At the GGA-PBEsol level, orthorhombic SnSTe in I212121, no. 24 (-2% [100] uniaxial strain) (remark: without LO-TO splitting) shows a top zone-centre optical mode of 314 cm⁻¹.

According to r2SCAN meta-GGA, antifluorite K2Te (remark: without LO-TO splitting) has a top zone-centre optical mode of 113 cm⁻¹.

At the r2SCAN meta-GGA level, rhombohedral Ag4SrP2 in R-3m, no. 166 (remark: without LO-TO splitting) shows a top zone-centre optical mode of 235 cm⁻¹.

According to DFT-LDA, Cs2NaInH6 in Fm-3m (remark: without LO-TO splitting) has a top zone-centre optical mode of 1358 cm⁻¹.

When unstrained NiMoO4 (P2/c) is measured, the highest zone-centre phonon is 852 cm⁻¹ (polycrystal, 295 K, Raman spectroscopy). According to PET-OMat-S (machine-learned potential), wolframite-type NiMoO4 in P2/c (+2.4% uniaxial strain along [100]) (remark: not the ground state; without LO-TO splitting) has a top zone-centre optical mode of 794 cm⁻¹.

According to HSE06 hybrid DFT, tetragonal W2ZrTa3 in P4/mmm, no. 123 (remark: without LO-TO splitting) has a top zone-centre optical mode of 197 cm⁻¹.

According to GGA-PBEsol, cubic AlPtV6 in Pm-3, no. 200 (remark: without LO-TO splitting) has a top zone-centre optical mode of 363 cm⁻¹.

At the r2SCAN meta-GGA level, CaPtBN in P4/nmm (remark: without LO-TO splitting) shows a top zone-centre optical mode of 1311 cm⁻¹.